Simulation summary

MACE-MPA-0 (machine-learned potential) gives SnPAsO6 [P312] a bulk modulus of 123 GPa.

LDA predicts that Zr3HfTi2Ge2Si [Amm2] (remark: doubtful: it includes the strain energy of another functional's geometry) has an energy of mixing from Zr3Ti3Ge2Si and Zr3Hf3Ge2Si in the P-62m structure of 6.781 meV/atom.

r²SCAN+SOC gives TaWTi [Amm2] (fixed TaWMo cell) a density of states within about 0.2 eV of the Fermi level of 1.051 states/eV per atom.

r²SCAN predicts that RbCuTe [P-6m2] has a volume of 31.0 Å³ per atom.

HSE predicts that Nb6RuSn [Pm-3] has a calculated band gap of 0.00 eV.

PET-MAD-S 1.6 (machine-learned potential) predicts that TlNaAg2Se2 [P-3m1] (remark: without LO-TO splitting) has a highest zone-center phonon frequency of 162 cm⁻¹.

WC gives MgYAuGa [F-43m] a density of states within about 0.2 eV of the Fermi level of 0.319 states/eV per atom and a mean Fermi velocity of 8.728 10⁵ m/s.

HSE predicts that Al4P3Bi [R3m] (remark: doubtful: it includes the strain energy of another functional's geometry) has a formation energy of -0.46 eV per atom.

MACE-MPA-0 (machine-learned potential) gives ordered Mg0.25Cd0.5Zn0.25O [R3m] (shear strain of +3.6% between the [0001] and [11-20] directions) (remark: without LO-TO splitting) a highest zone-center phonon frequency of 556 cm⁻¹.

r²SCAN predicts that InAl4N2As3 [R3m] has a calculated band gap of 0.00 eV.

HISS+SOC predicts that MgBePb2P2As2 [P1] has a hole mass (harmonic mean over directions) of 0.173 m_e.

In the lab, GaP (P63mc) shows a band gap of 2.19 eV (nanostructure, film, 10 K, photoluminescence excitation). M06-SX predicts that wurtzite GaP has a calculated smallest direct gap of 2.319 eV.

TM gives RbYIn2I6 [R3] (remark: doubtful: it includes the strain energy of another functional's geometry) a formation energy of -1.19 eV per atom.

r²SCAN gives Zn7S3Te4 [Imm2] a formation energy of -0.69 eV per atom.

r²SCAN+D3(BJ) gives AgAlGeS4 [I-4] a hole mass (harmonic mean over directions) of 1.236 m_e.

SevenNet-0 (machine-learned potential) gives BeZn2CdS4 [P-42m] a transverse speed of sound in a polycrystal of 2.745 km/s and an elastic Debye temperature of 337.4 K.

HSE predicts that HfPtSi [F-43m] (+2% uniaxial strain along [001]) has a calculated smallest direct gap of 2.681 eV.

GGA-PBEsol predicts that Cs2TlCl3 [Immm] (+0.75% (001) biaxial strain) has a lowest optical phonon at the zone centre (negative if imaginary) of -53.45 cm⁻¹.

rVV10 gives LuAlBr6 [C2] a formation energy of -1.72 eV per atom.

PET-OMAD-S (machine-learned potential) gives BaMoO4 [P21/m] a lowest optical phonon at the zone centre (negative if imaginary) of 45.42 cm⁻¹.

MS0 predicts that Ca2LaTaO6 [R-3] has a formation energy of -3.27 eV per atom.

rVV10 gives VCrSe2 [P-4m2] a density of 5.503 g/cm³, a mean distance to the nearest neighbour of 2.491 Å, a lattice constant a of 3.548 Å, a lattice constant c of 6.254 Å and a mean distance from the Cr site to its 8 nearest neighbours of 2.500 Å.

N12 predicts that TiTa2 [I4/mmm] (fixed TiV2 cell) has a resistivity times mean free path, ρλ (in the basal plane) of 3.357 10⁻¹⁶ Ω m² and a resistivity times mean free path, ρλ (along c) of 4.187 10⁻¹⁶ Ω m².

r²SCAN predicts that TiTa2B4 [Immm] has an electron-phonon coupling constant λ of 0.214 and an electrons' mean free path at 300 K of 19.83 nm.